DFT results

| Compound | Symmetry | Case | Functional | Phonon-limited resistivity at 300 K [μΩ cm] | measured |
|---|---|---|---|---|---|
| B2 CoAl | Pm-3m | at 5 GPa | r2SCAN | 3.2 | CoAl (Pm-3m) at ambient pressure: resistivity = 14 μΩ cm (295 K) |